First-principles data

Task: estimate the r2SCAN+U, harmonic result for monoclinic MgV$_{2}$O$_{6}$ (C2/c, #15).
Answer: lowest optical phonon frequency at Γ from r2SCAN+U (negative if imaginary) 75 cm^-1, r2SCAN+U maximum zone-center phonon frequency without the nonanalytic correction 993 cm^-1, lowest vibrational frequency among modes that double the unit cell (r2SCAN with Hubbard U, negative for an unstable mode) 31 cm^-1, frequency of the most unstable phonon mode from r²SCAN+U (negative, or 0 if all modes are stable) 0 cm^-1, maximum phonon frequency (r2SCAN+U) 1054 cm^-1 and ⟨ω$_{ph}$⟩ (r2SCAN+U) 415 cm^-1
Experiment gives MgV2O6 (monoclinic brannerite-type, C2/m) a highest zone-centre phonon of 922 cm⁻¹ (powder, 300 K, Raman).

Q: What does phonons alone in r2SCAN, at 300 K give for orthorhombic Li$_{4}$ZnGa (Cmcm, #63)?
A: The electronic mean free path ℓ at room temperature calculated with r²SCAN is 6.6 nm.

Task: estimate the phonons alone in r2SCAN, at 300 K result for tetragonal Y$_{2}$Sc$_{2}$O (P4/mmm, #123).
Answer: electron mean free path λ at room temperature (r2SCAN, with any SOC correction) 2.7 nm and ρ$_{ph}$(300 K) 59.22 μΩ cm

Q: What does r2SCAN meta-GGA give for orthorhombic Sr$_{7}$Sn$_{3}$O$_{2}$ (Cmmm, #65)?
A: The mean atomic volume is 28.4 A^3/atom.

Task: estimate the HSE06 hybrid DFT result for chalcopyrite AgAlSe$_{2}$.
Answer: calculated band gap E$_{g}$ 2.32 eV
As measured, it has a band gap of 2.55 eV (chalcopyrite).

Task: estimate the Meep, on r2SCAN+U with the gap of HSE06 result for LiFeGe2O6 (C2/c).
Answer: extinction ratio of the wire grid at 193 nm 13.1 dB and WGP transmittance at 193 nm 47 %

Q: What does r2SCAN meta-GGA give for tetragonal TcCo (P4/mmm, #123)?
A: The enthalpy of formation is 0.16 eV per atom.

Task: estimate the r2SCAN+rVV10 result for tetragonal ordered AgIn$_{0.5}$Al$_{0.5}$Te$_{2}$ (I$\bar{4}$, #82).
Answer: largest principal value of the r2SCAN BTE lattice thermal conductivity tensor at room temperature 1.48 W/mK